formula	space group	case	method	volume [A^3/atom]	observed
La2S2Te	I4/mmm	at 4 GPa	PBE+D3	27.3	-
S3 Se1 Zn4	P3m1, No. 156	under an applied pressure of 3 GPa	DFT-PBEsol	19.3	-
GaAl2B3N6	P3m1	at 2 GPa	rev-vdW-DF2	8.2	-
body-centered cubic elemental silver	-	-	DFT-r2SCAN	17.5	Ag (Fm-3m): volume 16.87 Å³/atom (diffraction)
C2 Cu1 In1 O6	R-3, No. 148	under an applied pressure of 1.5 GPa	DFT-PBEsol	10.2	-
As3 P1 Zn6	R-3m, No. 166	-	DFT-r2SCAN	19.5	-
HfSnSe4	Cm	-	DFT-r2SCAN	29.9	-
3R-molybdenum(IV) sulfide	R3m, No. 160	biaxially strained by +1.5% in the (0001) plane	DFT (LDA)	17.1	unstrained MoS2 (R3m): volume 17.68 Å³/atom (diffraction)